PET-MAD-S 1.6 (machine-learned potential) predicts that Ta2PtCu3 (R-3m) has a bulk modulus of 206 GPa.

WC predicts that the Cu-Ag compound CuAg$_{8}$ (I4/mmm) has a calculated band gap of 0.00 eV.

HSE06 predicts that V$_{3}$SnC$_{2}$ (vanadium tin carbide) (P6$_{3}$/mmc) has a lowest optical phonon at the zone centre (negative if imaginary) of 47.53 cm⁻¹.

r²SCAN+D3(BJ)-ATM+SOC gives YVS4 (P-1) (remark: doubtful) a mean electron mass of 2.05 electron masses.

PET-MAD-S 1.6 (machine-learned potential) predicts that K$_{2}$TlInCl$_{8}$ (potassium thallium indium chloride) (I$\bar{4}$) has a shear modulus (Hill average) of 5.48 GPa, a Young's modulus (Hill average) of 14.58 GPa, a highest zone-centre vibration of the computed cell of 312.3 cm⁻¹, an energy of mixing from KTlCl4 and KInCl4 in the I41/a structure of 1.404 meV/atom, a Poisson's ratio (Hill average) of 0.331 and a longitudinal speed of sound in a polycrystal of 2.650 km/s.

r²SCAN+SOC predicts that HfAuZn4 (P6/mmm) has a density of states within about 0.2 eV of the Fermi level of 0.343 states/eV per atom.

LDA gives CaPt$_{2}$BP (I4mm) a volume of 14.3 Å³ per atom.

r²SCAN+D3(BJ) gives HfZrPtSe$_{6}$ (hafnium zirconium platinum selenide) (P3m1) (sheared by +1.12% between the [11$\bar{2}$0] and [1$\bar{1}$00] axes) (remark: without LO-TO splitting) a top optical phonon of 268 cm⁻¹.

r²SCAN gives hcp elemental ruthenium (P6$_{3}$/mmc) (-3% [11$\bar{2}$0] uniaxial strain) a density of states within about 0.2 eV of the Fermi level of 0.768 states/eV per atom, a mean Fermi velocity of 6.847 10⁵ m/s and a uniaxial stress, positive in tension of -18.41 GPa.

In the lab, GaAsO4 (P3121) shows a volume of 13.61 Å³/atom (173 K, diffraction). PBEsol+D3 predicts that gallium(III) arsenate (I4$_{1}$/amd) has a volume of 10.6 Å³ per atom.

MACE-MPA-0 (machine-learned potential) gives Bi$_{2}$Sb$_{4}$O$_{8}$Te (P$\bar{1}$) (remark: without LO-TO splitting) a top optical phonon of 644 cm⁻¹.

optPBE-vdW gives the Ni-Cu compound NiCu$_{2}$ (I4/mmm) (-0.8% [110] uniaxial strain) a density of states within about 0.2 eV of the Fermi level of 0.679 states/eV per atom, a mean Fermi velocity of 4.414 10⁵ m/s, an energy relative to the unstrained cell of 0.194 meV/atom and a uniaxial stress, positive in tension of -0.669 GPa.